Simulation summary

rVV10 predicts that a 2D form of IrNi3Se8 (space group P-3m1, trigonal) (layer number N = 1) has a cleavage energy of 0.7 J m-2. HSE06 gives Cs2Rb2K4PdPt3Te8 (space group P1) (remark: doubtful) an electron band mass of 0.48 m_e. r2SCAN+D3(BJ) predicts that a Nb substitutional on Ti (next to 3 Se and 3 Te) in Pd3Se2Te8Ti2 (space group P3m1, trigonal) (on 1 of 6 sublattice sites) has an a-axis length of 3.890 Å, a c lattice constant of 28.70 Å, an average distance from the dopant site to its 6 nearest neighbors of 2.737 Å and a change in average atomic volume of 0.099 %. r2SCAN+rVV10 gives neutral interstitial Ga in Al2Ga3N6Sc (space group R3, rhombohedral) (calculated in a cell of 48 atoms) a total spin moment m_s of the cell of 0.926 μ_B and a maximum local spin moment of 0.068 μ_B. optB88-vdW predicts that Ru2Co7Cu7 (space group P3m1) has a density of states N(E) averaged over approximately E_F ± 0.4 eV of 0.871 states/eV per atom, a spin polarization around the Fermi energy of -39.27 % and a maximum local spin moment of 1.614 μ_B. WC gives AlB2-type yttrium diboride (space group P6/mmm, hexagonal) a density of states N(E) averaged over approximately E_F ± 0.4 eV of 0.347 states/eV per atom. PBEsol gives ordered Zr0.5Ti0.5O2 (space group C2/m, monoclinic) a calculated E_g^dir of 2.992 eV. In experiments on Zr0.5Ti0.5O2 (alloy, Pbcn), the band gap is 3.65 eV (diffuse reflectance at room temperature). PBEsol predicts that AgCrTiS4 (space group I212121) (remark: doubtful: the moment doesn't fit the electron count, so bands are partly filled on this k-mesh) has a maximum local spin moment of 2.671 μ_B.